DFT-PBE gives CuBC (P6̄m2) a density of 5.580 g/cm³, a mean distance to the nearest neighbour of 1.897 Å, a lattice constant a of 2.731 Å, a lattice constant c of 3.981 Å and a mean distance from the Cu site to its 12 nearest neighbours of 2.539 Å. DFT-PBEsol gives MgSnO₂ (R3̄m) a density of 5.813 g/cm³, a mean distance to the nearest neighbour of 2.246 Å, a lattice constant a of 3.189 Å, a lattice constant c of 17.03 Å and a mean distance from the Sn site to its 6 nearest neighbours of 2.517 Å. DFT-r2SCAN predicts that Hf₂N₂O (C2/c) has a density of 10.77 g/cm³ and a mean distance to the nearest neighbour of 2.077 Å. DFT-PBE predicts that SnSi₅ (P3m1) has a density of 3.155 g/cm³, a mean distance to the nearest neighbour of 2.400 Å, a lattice constant a of 3.999 Å, a lattice constant c of 9.846 Å and a mean distance from the Sn site to its 4 nearest neighbours of 2.549 Å. DFT-r2SCAN predicts that NaCuCl2 (R-3m) has a density of 3.476 g/cm³, a mean distance to the nearest neighbour of 2.618 Å, a lattice constant a of 3.776 Å, a lattice constant c of 18.27 Å and a mean distance from the Cl site to its 6 nearest neighbours of 2.662 Å. DFT-PBE gives HfVGe₂ (R3̄m) a density of 8.677 g/cm³, a mean distance to the nearest neighbour of 2.577 Å, a lattice constant a of 3.714 Å, a lattice constant c of 18.01 Å and a mean distance from the V site to its 6 nearest neighbours of 2.534 Å. DFT-PBEsol predicts that LiGaO₂ (P4₁2₁2) has a density of 4.027 g/cm³, a mean distance to the nearest neighbour of 1.862 Å, a lattice constant a of 5.300 Å, a lattice constant c of 6.379 Å and a mean distance from the Ga site to its 4 nearest neighbours of 1.852 Å. In experiments on LiGaO2 (orthorhombic, class 2mm, Pna21), the density is 4.19 g/cm³. DFT-PBEsol predicts that SnPb₄Se₅ (I4̄m2) has a density of 7.184 g/cm³, a mean distance to the nearest neighbour of 2.890 Å, a lattice constant a of 5.405 Å, a lattice constant c of 21.24 Å and a mean distance from the Sn site to its 4 nearest neighbours of 2.826 Å. DFT-PBEsol predicts that CoIr2NiAl4 (I4mm) has a density of 10.03 g/cm³, a mean distance to the nearest neighbour of 2.528 Å, a lattice constant a of 4.039 Å, a lattice constant c of 12.38 Å and a mean distance from the Ir site to its 12 nearest neighbours of 2.648 Å. DFT-PBEsol predicts that Zn₂CrGe₂ (Imm2) has a density of 6.762 g/cm³, a mean distance to the nearest neighbour of 2.431 Å, a lattice constant a of 4.071 Å, a lattice constant b of 5.537 Å, a lattice constant c of 7.148 Å and a mean distance from the Zn site to its 8 nearest neighbours of 2.612 Å. DFT (LDA) predicts that cuprite-structure Ag₂O has a density of 7.707 g/cm³, a mean distance to the nearest neighbour of 2.009 Å, a lattice constant a of 4.639 Å and a mean distance from the Ag site to its 2 nearest neighbours of 2.009 Å. Measurements on Ag2O (Pn-3m) find a density of 7.22 g/cm³ (cubic, 298 K) and a = 4.74 Å (C3 (cuprite type), diffraction). DFT-PBEsol gives ReGa₂ (P6₃/mmc) a density of 11.40 g/cm³, a mean distance to the nearest neighbour of 2.487 Å, a lattice constant a of 3.469 Å, a lattice constant c of 9.108 Å and a mean distance from the Ga site to its 3 nearest neighbours of 2.461 Å. DFT-PBE predicts that Nb₂SiC (P4/mmm) has a density of 6.608 g/cm³, a mean distance to the nearest neighbour of 2.419 Å, a lattice constant a of 3.422 Å, a lattice constant c of 4.849 Å and a mean distance from the Nb site to its 6 nearest neighbours of 2.421 Å. DFT-PBEsol predicts that LiSnS₃ (P4mm) has a density of 3.114 g/cm³, a mean distance to the nearest neighbour of 2.480 Å, a lattice constant a of 4.331 Å, a lattice constant c of 6.307 Å and a mean distance from the S site to its first shell of neighbours of 2.660 Å. DFT-PBEsol predicts that rock salt GaAs has a density of 6.387 g/cm³, a mean distance to the nearest neighbour of 2.659 Å, a lattice constant a of 5.318 Å and a shortest distance from Ga to another atom of 2.659 Å. When GaAs (cubic, F-43m) is measured, the density is 5.32 g/cm³ (298 K). DFT-PBEsol predicts that Zn₂GeHfO₆ (R3) has a density of 7.457 g/cm³, a mean distance to the nearest neighbour of 1.951 Å, a lattice constant a of 5.169 Å, a lattice constant c of 13.80 Å and a mean distance from the Hf site to its 6 nearest neighbours of 2.079 Å. DFT (LDA) gives Pt₈In₂Se (P4/mmm) a density of 17.72 g/cm³, a mean distance to the nearest neighbour of 2.688 Å, a lattice constant a of 3.960 Å, a lattice constant c of 11.17 Å and a mean distance from the Pt site to its first shell of neighbours of 2.799 Å. PBE+D3(BJ) predicts that HfTe₂ (P3̄m1) has a density of 8.408 g/cm³, a mean distance to the nearest neighbour of 2.870 Å, a lattice constant a of 3.882 Å, a lattice constant c of 6.564 Å and a mean distance from the Hf site to its 6 nearest neighbours of 2.870 Å. Experiment gives it a = 3.951, c = 6.658 Å. DFT-PBEsol predicts that Sb (P6₃/mmc) has a density of 7.735 g/cm³, a mean distance to the nearest neighbour of 3.273 Å, a lattice constant a of 3.393 Å, a lattice constant c of 5.243 Å and a shortest distance from Sb to another atom of 3.273 Å. In the lab, Sb (P63/mmc) shows a = 3.33, c = 5.23 Å (diffraction). In the lab, Sb (trigonal, R-3m) shows a density of 6.62 g/cm³ (293 K). DFT-PBEsol gives cubic perovskite CsCdF₃ (Pm3̄m) a density of 5.653 g/cm³, a mean distance to the nearest neighbour of 2.416 Å, a lattice constant a of 4.461 Å and a mean distance from the Cd site to its 6 nearest neighbours of 2.231 Å. Experiment gives it a density of 5.639 g/cm³ (perovskite (cubic), 298 K, X-ray) and a = 4.465 Å (cubic perovskite). DFT-PBEsol predicts that Ga3NAs2 (I-4m2) has a density of 5.631 g/cm³, a mean distance to the nearest neighbour of 2.243 Å, a lattice constant a of 3.751 Å, a lattice constant c of 15.64 Å and a mean distance from the N site to its 4 nearest neighbours of 2.098 Å. DFT-PBEsol predicts that LaSi₂ (I4/mmm) has a density of 4.398 g/cm³, a mean distance to the nearest neighbour of 2.475 Å, a lattice constant a of 4.253 Å, a lattice constant c of 8.143 Å and a mean distance from the Si site to its first shell of neighbours of 2.235 Å. Experimentally, LaSi2 (I41/amd) has a density of 5.1 g/cm³. DFT-PBEsol gives Sr2TiNbO6 (P4/mmm) a density of 5.502 g/cm³, a mean distance to the nearest neighbour of 2.124 Å, a lattice constant a of 3.963 Å, a lattice constant c of 7.916 Å and a mean distance from the Nb site to its 6 nearest neighbours of 1.985 Å. DFT-PBE predicts that Sr₄AlNbO₈ (C2/m) has a density of 5.080 g/cm³, a mean distance to the nearest neighbour of 2.121 Å, a lattice constant a of 13.25 Å, a lattice constant b of 3.950 Å, a lattice constant c of 7.822 Å and a β of the conventional cell of 107.1 °.